First-principles data

PBEsol run on Rb2MgCdF6 (space group Fm-3m) (remark: without LO-TO splitting) finished: highest optical phonon frequency at Γ = 491 1/cm
r2SCAN run on wurtzite BP, +2% uniaxial strain along [11-20] (remark: without LO-TO splitting) finished: highest optical phonon frequency at Γ = 809 1/cm [experiment: unstrained BP (zinc blende, F-43m): highest zone-centre phonon = 794 cm⁻¹ (300 K, Raman scattering)]
vdW-DF3-opt1 run on L12 TiAl3 (space group Pm-3m), +0.5% uniaxial strain along [110] (remark: without LO-TO splitting) finished: highest optical phonon frequency at Γ = 347 1/cm
HSE06 run on HfPt₂Ga (space group P6₃/mmc, no. 194), +0.75% biaxial strain in the (11-20) plane (remark: without LO-TO splitting) finished: highest optical phonon frequency at Γ = 227 1/cm
PBEsol run on MnFeGa (space group I4mm, no. 107) (remark: without LO-TO splitting) finished: highest optical phonon frequency at Γ = 267 1/cm
HSE06 run on Lu₃FeSb (space group P4/mmm, no. 123), on the lattice of La3FeSb (remark: without LO-TO splitting) finished: highest optical phonon frequency at Γ = 172 1/cm
HSE06 run on AuBiS2 (space group R-3m), +1.5% biaxial strain in the (0001) plane, other dimensions held (remark: without LO-TO splitting) finished: highest optical phonon frequency at Γ = 377 1/cm
CHGNet 0.3.0 (machine-learned potential) run on D022 VNi₃, +0.8% uniaxial strain along [001] (remark: without LO-TO splitting) finished: highest optical phonon frequency at Γ = 188 1/cm
SevenNet-0 (machine-learned potential) run on Ti₂Pt₂Ni₂InAl (space group P4̄m2, no. 115), +1% uniaxial strain along [001], other dimensions held (remark: without LO-TO splitting) finished: highest optical phonon frequency at Γ = 281 1/cm
PBEsol run on GaAlAsSb (space group R3m, no. 160), +1.5% shear strain between [11-20] and [0001] (remark: without LO-TO splitting) finished: highest optical phonon frequency at Γ = 358 1/cm
PBEsol run on Ba3Sc2ZrO9 (space group P-3m1), +3% biaxial strain in the (11-20) plane (remark: without LO-TO splitting) finished: highest optical phonon frequency at Γ = 678 1/cm
r2SCAN run on CsTl₂I₃ (space group P3̄m1, no. 164), on the lattice of CsK2I3 (remark: without LO-TO splitting) finished: highest optical phonon frequency at Γ = 80 1/cm
PET-OMAD-S (machine-learned potential) run on NbO-type WN (remark: without LO-TO splitting) finished: highest optical phonon frequency at Γ = 627 1/cm
HSE06 run on Hf₂InN (space group P6₃/mmc, no. 194) (remark: without LO-TO splitting) finished: highest optical phonon frequency at Γ = 540 1/cm
SevenNet-0+D3(BJ) (machine-learned potential) run on O1-NiO2 (space group P-3m1), +1.6% uniaxial strain along [1-100], other dimensions held (remark: without LO-TO splitting) finished: highest optical phonon frequency at Γ = 512 1/cm
r2SCAN run on SrCoF₆ (space group R3̄m, no. 166), +0.75% uniaxial strain along [1-100] (remark: without LO-TO splitting) finished: highest optical phonon frequency at Γ = 584 1/cm
GFN1-xTB (tight binding) run on SnSi₆C (space group P3m1, no. 156) (remark: without LO-TO splitting) finished: highest optical phonon frequency at Γ = 501 1/cm
r2SCAN run on HgCd₄SeTe₄ (space group R3m, no. 160) (remark: without LO-TO splitting) finished: highest optical phonon frequency at Γ = 181 1/cm
GFN1-xTB (tight binding) run on ordered InP₀.₄As₀.₆ (space group Cm, no. 8), at 1.5 GPa (remark: without LO-TO splitting) finished: highest optical phonon frequency at Γ = 350 1/cm
PET-OMat-S (machine-learned potential) run on Ca3Pb6BiSb2 (space group C2/m), on the lattice of Ca3In6BiSb2 (remark: without LO-TO splitting) finished: highest optical phonon frequency at Γ = 169 1/cm
HSEsol run on rocksalt ZrC (space group Fm3̄m, no. 225), -2% uniaxial strain along [111] (remark: without LO-TO splitting) finished: highest optical phonon frequency at Γ = 444 1/cm [experiment: unstrained ZrC (Fm-3m): zone-centre TO phonon = 13 THz, or 434 cm⁻¹ (zone-centre optical mode, TO and LO not distinguished)]
MACE-MPA-0 (machine-learned potential) run on Pb3ZnSe3Te (space group R3m), on the lattice of Pb3CdSe3Te (remark: without LO-TO splitting) finished: highest optical phonon frequency at Γ = 155 1/cm
PBEsol run on Mn₂CoNi₉ (space group P3̄m1, no. 164) (remark: without LO-TO splitting) finished: highest optical phonon frequency at Γ = 299 1/cm
MACE-MPA-0 (machine-learned potential) run on TiMoGe₂Si₂ (space group C2, no. 5) (remark: without LO-TO splitting) finished: highest optical phonon frequency at Γ = 335 1/cm